Task: estimate the r²SCAN+rVV10, corrected for spin-orbit coupling result for Tl2TeI6 [P21/c].
Answer: calculated direct gap E_g^dir 1.54 eV
Experiment gives Tl2TeI6 (P21/c) an optical gap of 1.47 eV (optical).

Q: What does HSE06+D3 give for Rb3Sb2Br9 [P-3m1]?
A: The calculated direct gap E_g^dir is 2.29 eV.
Experiment gives it an optical gap of 2.48 eV.